Simulation summary

lacunar spinel AlV4S8 (#216), under +3.38% shear between [001] and [110] / PBE / calculated E_gap 0.00 eV
MgAg (Pm-3m), on the lattice of YAg / WC / calculated E_gap 0.00 eV
Sr2SiCO6 (R32) / HSE06@PBE / calculated E_gap 5.13 eV
Al3GaN4 (#156), (0001) plane strained biaxially by +3% / PBEsol / calculated E_gap 2.90 eV; vs experiment: Al0.75Ga0.25N (alloy, wurtzite, P63mc): band gap = 5.25 eV (film, 300 K, deep-UV photoluminescence)
TaHf2Se6 (#164), under +6.75% shear between [11-20] and [1-100] / rev-vdW-DF2 / calculated E_gap 0.00 eV
ZrO2 (#137), (001) plane strained biaxially by +1.2% / PBEsol / calculated E_gap 3.77 eV; vs experiment: unstrained ZrO2 (tetragonal, P42/nmc): band gap = 5.8 eV
HfO2 (#164) / HSE06@PBE / calculated E_gap 6.29 eV; vs experiment: HfO2 (phase not stated): band gap = 5.65 eV (indirect)
ZnF2 (#225) / revPBE+D3(BJ) / calculated E_gap 3.42 eV; vs experiment: ZnF2 (P42/mnm): band gap = 7.0 eV
Pb4SnTe5 (I4/mmm) / PBEsol / calculated E_gap 0.40 eV; vs experiment: Pb0.8Sn0.2Te (alloy, Fm-3m): band gap = 0.21 eV (300 K, p-type, electrolyte contact, near-surface region, capacitance-voltage extrapolation)
orthorhombic tridymite (SiO2) (#20) / PBE / calculated E_gap 5.54 eV; vs experiment: SiO2 (amorphous, fused silica): band gap = 9.0 eV (298 K)
Al2SeS, sheet, on the lattice of Ga2SeS / PBE0@PBE / calculated E_gap 3.41 eV
InKS2 (#166), (0001) plane strained biaxially by -0.75% / HSE06@PBE / calculated E_gap 2.99 eV
Ir2GeSi2 (I4/mmm) / LDA / calculated E_gap 0.00 eV
Co2NiAl6 (P-3m1) / MS2 / calculated E_gap 0.00 eV
PbHgSTe (#160) / PBEsol / calculated E_gap 0.00 eV
NaO3I (P213) / r2SCAN / calculated E_gap 4.20 eV